First-principles data

Q: What does r2SCAN give for LaAl4 [I4/mmm]?
A: The tensile strain at the peak stress is 16 % and the ideal tensile strength along c is 10.0 GPa.

When CdSiAs2 (I-42d) is measured, the band gap is 1.55 eV.
Q: What does HSE06, with r²SCAN's spin-orbit correction give for chalcopyrite cadmium silicon arsenide?
A: The calculated band gap in the cell is 1.64 eV.

Q: What does r2SCAN give for Ba<sub>2</sub>MgMoO<sub>6</sub> (110) [Fm-3m, no. 225]?
A: The ionization potential is 5.61 eV.

Q: What does r²SCAN+DMFT at 600 K with a fixed double counting, paramagnetic give for YThCo4B4 [P4/mmm]?
A: The paramagnet's gap by DMFT is 0.0 eV, the mass enhancement by DMFT is 1.11, the electronic heat capacity coefficient γ by DMFT, per formula unit is 7.4 mJ/(mol K²), the largest instantaneous local moment along one axis by DMFT is 1.38 μB and the paramagnet's largest lasting local moment along one axis by DMFT is 0.10 μB.

Q: What does r2SCAN give for Sr<sub>3</sub>Pd<sub>3</sub>Ga<sub>2</sub> [Pnma, no. 62]?
A: The density is 6.12 g/cm³, the energy above competing phases is -3 meV/atom, the cohesive energy is 3.64 eV/atom and the states at Fermi level is 0.34 per eV per atom.

Task: estimate the r2SCAN result for MoZn<sub>7</sub> [Fm-3m, no. 225].
Answer: volume 14.3 Å³/atom

Experiment gives CaTe (Fm-3m) a density of 4.33 g/cm³ (B1) and a cohesive energy of 662 kJ/mol (heats of formation).
Q: What does r²SCAN+rVV10 give for B1 calcium telluride?
A: The density is 4.35 g/cm³ and the cohesive energy is 4.29 eV/atom.

Q: What does LDA give for Sc<sub>2</sub>Ni<sub>2</sub>Pb [Cmmm, no. 65] (compare: mixture)?
A: The volume in LDA is 16.89 Å³ per atom and the formation energy in LDA is -0.547 eV per atom.

Task: estimate the r2SCAN result for ZrCoSn (30-32) [P-62m, no. 189].
Answer: surface energy 1.58 J/m2

Task: estimate the r²SCAN+rVV10 result for thallium bismuth selenide (TlBiSe<sub>2</sub>) [R-3m, no. 166].
Answer: shear modulus 23 GPa and Young's modulus 58 GPa

Task: estimate the the relaxation of a second structure type (r²SCAN) result for AgCuI<sub>2</sub> [I-42d, no. 122].
Answer: calculated change of the functional's gap to the α-NaFeO2-type form -1.05 eV and change of volume to the α-NaFeO2-type form -16.5 %

Task: estimate the r2SCAN result for the (001) surface of GdFeSi [P4/nmm].
Answer: surface energy 0.87 J/m2

Q: What does r2SCAN give for YIn2Pb [P4/mmm]?
A: The shear modulus is 22 GPa and the Young's modulus is 58 GPa.

Task: estimate the r²SCAN+DMFT at 600 K with a fixed double counting result for Fe<sub>13</sub>Zn<sub>3</sub> [Pm-3m, no. 221] (double counting: fixed, bands: r2scan, kelvin: 600).
Answer: magnetic ions' share of the states at the poorer edge of the gap by DMFT, taken as 0 if there is no gap or a wide band sets it 0.00 % and mean lasting moment of the Fe atoms by DMFT 1.58 μB

Task: estimate the r2SCAN result for Fe<sub>3</sub>NiSi [R3m, no. 160].
Answer: magnetic moment 1.60 μB/atom

Q: What does r2SCAN give for C14 TbMg<sub>2</sub> (11-22)?
A: The work function is 3.46 eV.

Q: What does PBEsol+DMFT at 600 K give for Mg<sub>4</sub>VO<sub>5</sub> [I4/m, no. 87]?
A: The magnetic ions' share of the states at the poorer edge of the gap by DMFT, taken as 0 if there is no gap or a wide band sets it is 0.00 %.

Task: estimate the r2SCAN result for PdCu4 [P42/m].
Answer: formation energy -0.07 eV/atom

Task: estimate the r2SCAN result for Sr2CuNiN2 [P21/m].
Answer: volume 17.6 Å³/atom

Q: What does diffusion Monte Carlo on cohesion (with LDA's fixed nodes, against r²SCAN) give for layered perovskite K<sub>2</sub>MgF<sub>4</sub>?
A: The correction by diffusion Monte Carlo to the cohesive energy is -0.04 eV per atom.

Q: What does PBEsol+DMFT at 600 K with a fixed double counting, paramagnetic give for NiAs-type iron monoantimonide?
A: The paramagnet's gap by DMFT is 0.0 eV, the mass enhancement by DMFT is 2.68, the electronic heat capacity coefficient γ by DMFT, per formula unit is 19.1 mJ/(mol K²), the largest instantaneous local moment along one axis by DMFT is 2.09 μB and the lasting local moment by DMFT is 1.28 μB.

Q: What does r2SCAN give for FeCo<sub>14</sub>Ga [Cmmm, no. 65]?
A: The volume is 11.2 Å³/atom.

Task: estimate the r2SCAN result for the (100) surface of FeAsS [P21/c] (no spin).
Answer: ionization potential 5.12 eV

Q: What does PBEsol give for Y<sub>3</sub>Ni<sub>3</sub>Ga<sub>8</sub> (001) [Immm, no. 71] (spin-unpolarized)?
A: The surface energy is 1.33 J/m2.

Q: What does r²SCAN+U, by a search for non-collinear orders give for β-bismuth ferrite [Pnma, no. 62]?
A: The net moment with spins free to turn is 0.00 μB per formula unit.

Q: What does G₀W₀@r²SCAN give for C<sub>13</sub>H<sub>9</sub>N<sub>5</sub>Cl<sub>2</sub> [P-1, no. 2]?
A: The calculated excess of the least direct gap over the band gap by G0W0, before the exciton is 0.09 eV.

Q: What does r²SCAN+rVV10 give for La<sub>3</sub>GaI<sub>3</sub> [I4<sub>1</sub>32, no. 214]?
A: The magnetic moment is 0.00 μB/atom.

Task: estimate the r2SCAN result for BaCrN<sub>2</sub> (010) [Cmce, no. 64].
Answer: surface energy 0.50 J/m2

Task: estimate the r²SCAN+U result for CoO2 [C2/m].
Answer: bulk modulus 130 GPa

Task: estimate the r2SCAN result for CuCdGaS3 [Cm].
Answer: bulk modulus 74 GPa

Task: estimate the HSE06 result for In4Sb3P [Pmm2].
Answer: calculated least direct gap 0.23 eV, density 5.47 g/cm³ and energy above competing phases 30 meV/atom

Task: estimate the r2SCAN result for LaAg<sub>2</sub>GaGe [P4/nmm, no. 129].
Answer: shear modulus 36 GPa and Young's modulus 96 GPa